Compound & Space group & Functional & Mean atomic volume [Å³/atom] & experiment \\
\hline
Zr2SiO6 & P21/c & r2SCAN & 10.5 & - \\
BaBiS2F & P4/nmm & r2SCAN+rVV10 & 24.4 & - \\
silver beryllium tin sulfide Ag2Be2SnS5 & P21 & r2SCAN+rVV10 & 20.0 & - \\
Na-Cd-Bi compound NaCdBi & P63mc & r2SCAN+rVV10 & 27.5 & - \\
potassium lithium tantalum oxide K2LiTa3O9 & Cmmm & r2SCAN & 12.5 & - \\
Ho4Os7Si6 & Im-3m & r2SCAN & 16.2 & - \\
Mn2CoZn & P1 & r2SCAN & 13.2 & - \\
CsCl-type SrO & - & r2SCAN & 14.9 & SrO (Fm-3m): volume 17.01 Å³/atom (diffraction) \\
barium silver phosphide BaAg3P & P63/mmc & r2SCAN & 24.7 & - \\
zirconium tin oxide ZrSn2O4 & I4/mmm & r2SCAN+rVV10 & 14.3 & - \\
manganese ruthenium selenide MnRu2Se5 & P21 & r2SCAN+rVV10 & 18.9 & - \\
copper scandium oxide Cu2ScO4 & I41/a & r2SCAN & 9.9 & - \\